Computed values

C3H5N9 (P-1) was studied in r2SCAN+D3(BJ), where its V/N equals 10 Å^3/atom. Measurements on it find a volume of 9.92 Å³/atom (150 K, diffraction). Si3GeC4 (Cm) (ordering with Cm symmetry, 38% of pairs unlike) was studied in GGA-PBEsol, where its relative energy vs. the Cm ordering with 42% heteroatomic pairs equals -2.460 meV atom⁻¹.